Calculated properties

compound, space group, case, experiment, functional, remark, result
Mg₃Cd₂ZnTe₆, P4̄m2, -, -, rev-vdW-DF2, doubtful: it includes the strain energy of another functional's geometry, formation energy from the elements -0.63 eV/atom
MgGa2O4, Cmcm, -, -, TASK, -, average electron effective mass 0.32 m_e
K₂MoOBr₅, I4mm, -, -, r²SCAN, doubtful, average electron effective mass 1.64 m_e
Cu₃Si, Pm3̄m, in the Cu₃Ge lattice, -, mBEEF, -, computed band-gap energy 0.00 eV
MgRhZn, Imma, -, -, HSE06, without LO-TO splitting, highest Γ-point phonon frequency 321 1/cm
A15 Cr3Pt, Pm-3n, -, -, optB86b-vdW, -, N(E) within ~0.2 eV of EF 1.530 states/eV per atom
Co₄FeRu₃, Im3̄m, -, -, SCAN+rVV10, -, formation energy from the elements 0.07 eV/atom
Sr₂Ca₄TeSe₅, C2, "+1.12% shear, axes [100] and [010]", -, DD-r²SCANH, -, computed band-gap energy 3.48 eV
LuGaB₂O₆, R3̄, -, -, HSE06, doubtful: it includes the strain energy of another functional's geometry, formation energy from the elements -2.75 eV/atom
AlB2-type ScZn₂, -, -, -, r²SCAN-L, -, N(E) within ~0.2 eV of EF 0.680 states/eV per atom; Fermi-surface average of vF 4.789 10⁵ m/s
LiHfNO, P-6m2, -, -, r²SCAN, -, atomic volume 11.8 Å³ per atom
Ca₂IrH₅, I4mm, -, -, LDA, doubtful: it includes the strain energy of another functional's geometry, formation energy from the elements -0.77 eV/atom
TiPtSi, F4̄3m, -, -, GGA-PBEsol, -, polycrystalline transverse sound velocity 2.859 km/s; elastic-constant Debye temperature TD 373.7 K
AgHg2ScSe4, I-42m, -, -, SevenNet-l3i5 (machine-learned potential), -, atomic volume 29.7 Å³ per atom
Ge₃Se₂S, P1̄, -, -, rVV10, doubtful: it relaxed to a cell whose proportions differ from the given one's by over 8%, G_VRH 18.06 GPa; VRH Young's modulus 45.28 GPa; highest zone-center phonon frequency of the computed cell 280.8 1/cm; mixing enthalpy with respect to R3̄m GeSe and R3̄m GeS 1.065 meV/atom; Voigt-Reuss-Hill Poisson ratio ν_VRH 0.253
Mo2C, R-3m, -, -, GGA-PBEsol, -, ρλ figure of merit for basal-plane transport 7.009 10⁻¹⁶ Ω m²; (ρλ)_c 10.43 10⁻¹⁶ Ω m²
HgPbSn₂Te₄, P2/m, -, -, GGA-PBEsol, -, density 7.832 g/cm3; mean nearest-neighbor separation 3.102 angstrom; a-axis lattice constant 7.668 angstrom; cell length b 4.420 angstrom; c-axis lattice parameter 7.700 angstrom; angle β between the conventional lattice vectors a and c 110.2 degrees
Lu₂Ni₂GeSi, P6̄m2, -, -, WC, -, N(E) within ~0.2 eV of EF 0.544 states/eV per atom
half-Heusler ZrIrAs, F4̄3m, -, -, HSE12, -, computed minimum vertical band gap 1.328 eV
Rb₂Cd₂F₄BrCl, I4mm, -, -, DD-RSH-CAM, -, computed band-gap energy 7.06 eV
AgH₂N, P4̄2₁m, -, -, r²SCAN+rVV10, doubtful: the gap is so narrow that the bands may be inverted, average electron effective mass 0.16 m_e
Ga2SiS, I-42d, -, -, MACE-MPA-0 (machine-learned potential), -, atomic volume 21.9 Å³ per atom
Yb6NbO12, R-3, -, -, GGA-PBEsol, doubtful: two programs disagree under PBEsol, atomic volume 12.7 Å³ per atom
ScPd2Ga2, P-3m1, -, -, GGA-PBEsol, -, lowest zone-center optical phonon frequency (negative if imaginary) 104.6 1/cm; ρph(300 K) in the ab plane 20.72 uOhm cm; phonon-limited electrical resistivity ρc at 300 K 8.396 uOhm cm; λep 0.311; electron mean free path at 300 K 11.38 nm
Na₂CdF₆, Fm3̄m, -, -, HSE06, without LO-TO splitting, highest Γ-point phonon frequency 510 1/cm
TeSe₃O₈, Ama2, uniaxial strain ε = -3% along [010], -, optB88-vdW, -, computed minimum vertical band gap 3.500 eV
In2BiSbS6, Pmn21, +1.5% biaxial strain in the (100) plane, -, r²SCAN, -, E_strained − E_unstrained 1.747 meV/atom; ⟨σ∥⟩ (tension positive) 0.734 GPa
B19 WIr, -, -2.25% (010) biaxial strain, unstrained WIr (Pmma): volume = 14.78 Å³/atom (diffraction), HSE12+SOC, -, atomic volume 14.2 Å³ per atom
BeGaB, F4̄3m, -, -, AM05, -, formation energy from the elements 0.15 eV/atom
Rb4ZnSb2, R-3m, -, -, GGA-PBEsol, without LO-TO splitting, highest Γ-point phonon frequency 279 1/cm
Al3PNSb, P3m1, -, -, LDA, -, N(E) within ~0.4 eV of EF 0.202 states/eV per atom
TiAs2O6F2, P-3, on the lattice of TiP2O6F2, -, HISS, -, computed band-gap energy 6.07 eV